When Ag1 Au1 Te1 (space group P21/c) is calculated with hybrid DFT (HSE06), the calculated VBM–CBM gap is 0.00 eV.
We ran DD-RSH-CAM with spin-orbit coupling on Lu6WO12 (space group R-3) and found that its calculated VBM–CBM gap is 5.42 eV.
We ran hybrid DFT (HSE06) on Ba1 Ge2 O5 (space group Pbam) and found that its calculated VBM–CBM gap is 2.96 eV.
When S1 Si1 Zr1 (space group P4/nmm) is calculated with DFT (r2SCAN), the calculated VBM–CBM gap is 0.00 eV. In the lab, S1 Si1 Zr1 (P4/nmm) shows a band gap of 0 eV (tetragonal layered, metallic, no gap).
We ran DFT (r2SCAN) on Pt2Sn3 (space group P63/mmc) and found that its calculated VBM–CBM gap is 0.00 eV.
When C1 Nb1 V2 (space group C2/m) is calculated with DFT (r2SCAN), the calculated VBM–CBM gap is 0.00 eV.
We ran DFT (r2SCAN) on Hf1 Te1 Zn1 (space group P4/nmm) and found that its calculated VBM–CBM gap is 0.00 eV.
When Mg2 O4 Si1 (space group P-3m1) is calculated with hybrid DFT (HSE06), the calculated VBM–CBM gap is 6.67 eV. In experiments on Mg2 O4 Si1 (forsterite, Pnma), the band gap is 8.4 eV (single crystal).